First-principles data

zinc-blende BeS (No. 216), (110) plane strained biaxially by +2% | HSE06 (remark: without LO-TO splitting) | highest phonon wavenumber at q = 0 (without LO–TO splitting) 567 cm^-1
Y2B (R-3m) | HSE06 | calculated bandgap energy 0.0 eV
orthorhombic SrCuO2 | r2SCAN | unit-cell parameter a 3.597 Å | b-axis lattice constant 16.12 Å | c 3.931 Å | crystallographic density Dx 5.336 g cm⁻³ | avg. NN distance rNN 2.035 Å | distance from oxygen to the closest atom in its first coordination shell 1.884 Å [experimental value: a = 3.577, b = 16.342, c = 3.918 Å (orthorhombic zigzag-chain, single crystal, Cmcm setting, on the paper's own axes), density 5.32 g/cm³ (single crystal, X-ray density)]
RbSrH2F (P4/mmm) | HSE06 | calculated minimum direct band gap 3.745 eV
Hf3AlN2 (Immm) | LDA (remark: doubtful: it includes the strain energy of another functional's geometry) | enthalpy of formation -1.1 eV/atom
Ag3In2GaS6 (No. 12) | r2SCAN | average distance from Ga to its 6 nearest neighbors 2.472 Å | average distance from In to its 6 nearest neighbors 2.616 Å
TiSiO4 (No. 65) | PET-OMAD-S (machine-learned potential) | average volume per atom 9 Å³ per atom
In5P2As3 (I-4m2) | MACE-MPA-0 (machine-learned potential) | bulk modulus 59 GPa